Calculated properties

crystal, symmetry, system, functional, result, lab value
Mg₇Li, P6̄m2, "+1% (0001) biaxial strain, out-of-plane dimension fixed", AM05, "density of states within about 0.2 eV of the Fermi level 0.387 states/eV per atom; energy relative to the unstrained cell 1.164 meV/atom; mean in-plane stress, positive in tension 0.872 GPa", -
CuAgBr₂, R3m, -, GGA-PBE, lattice constant a 4.177 Å; lattice constant c 21.43 Å; density 5.096 g/cm³; mean distance to the nearest neighbour 2.533 Å; shortest distance from Ag to its first shell of neighbours 2.681 Å; longest distance from Ag to its first shell of neighbours 2.720 Å, -
BiSbS₂, P3m1, +3.6% biaxial strain parallel to (0001), PBE+D3(BJ), strain normal to the (0001) plane -4.492 %, -
Cs₂SiF₆, Fm3̄m, fixed Cs₂GeF₆ cell, BLYP, theoretical band gap 7.19 eV, -
WTiO4, Cmmm, -, GGA-PBEsol, lowest optical phonon at the zone centre (negative if imaginary) 140.8 cm⁻¹, -
SnSi₄CGe₄, Cm, +1.6% biaxial strain parallel to (001), GGA-PBEsol, theoretical band gap 0.00 eV, -
InBNSb, P3m1, -, PET-OMat-S (machine-learned potential), lowest optical phonon at the zone centre (negative if imaginary) 67.87 cm⁻¹, -
VSSe, P3m1, -, DFT-LDA, density of states within about 0.4 eV of the Fermi level 0.689 states/eV per atom; spin polarisation near the Fermi level -7.17 %; largest spin moment on one atom 0.540 μB, -
ReMoTe₄, P6̄m2, -, DFT-LDA, volume 23.7 Å³ per atom, -
Si₃C, P4̄m2, +3.6% biaxial strain parallel to (001), Tersoff (force field), "energy relative to the unstrained cell 26.34 meV/atom; mean in-plane stress, positive in tension 8.002 GPa", -
CrSb₂, Fdd2, +3% biaxial strain parallel to (010), GGA-PBE, "density of states within about 0.4 eV of the Fermi level 0.343 states/eV per atom; largest spin moment on one atom 2.749 μB; energy relative to the unstrained cell 18.01 meV/atom; mean in-plane stress, positive in tension 3.974 GPa", "unstrained CrSb2 (orthorhombic marcasite, Pnnm): ordered moment 1.9 μB (for Cr, neutron diffraction)"
ordered Ta₀.₅Nb₀.₅C, P4/mmm, -, r²SCAN, volume 11.2 Å³ per atom, -